Calculated properties

compound; symmetry; system; method; remark; result; expt.
Zn2STe; P3m1, trigonal; -; DFT (PBEsol); without LO-TO splitting; highest Γ-point phonon frequency 326 cm-1; -
AlCo2Mn; Fm-3m, cubic; -; RPA@PBEsol; doubtful: it includes the strain energy of another functional's geometry; formation enthalpy -0.31 eV/atom; AlCo2Mn (alloy, Pm-3m): formation enthalpy = -110.4 kJ/mol (298 K, high-temperature direct synthesis calorimetry)
HgGaI; P3m1; -; rev-vdW-DF2; -; "c33 15.51 GPa; c44 13.23 GPa; Hill-averaged Poisson ratio 0.277; speed of sound (longitudinal, polycrystalline) 1.965 km/s; v_t (polycrystal) 1.091 km/s; Debye temperature from elastic wave velocities 113.2 K"; -
VGaFe2; Fm-3m, cubic; -0.75% equibiaxial strain in (001); DFT (PBEsol); -; frequency of the lowest Γ-point optical mode (negative values denote imaginary frequencies) 214.1 cm-1; -
LiAg3TiSe4; P-43m; -; hybrid DFT (HSE06); -; computed bandgap energy 2.13 eV; -
CdNa2SiSeTe3; Cm, monoclinic; -; DFT (PBEsol); -; m_e* 0.16 m₀; -
AlB3N3P; R3m; -; hybrid DFT (HSE06); -; frequency of the lowest Γ-point optical mode (negative values denote imaginary frequencies) 153.3 cm-1; -
Nb4NiRu; P2/m; -; hybrid DFT (HSE06); doubtful: the cell and its end members may not have kept one structure; mixing energy relative to Nb2Ru and Nb2Ni in the I4/mmm structure 106.2 meV atom⁻¹; -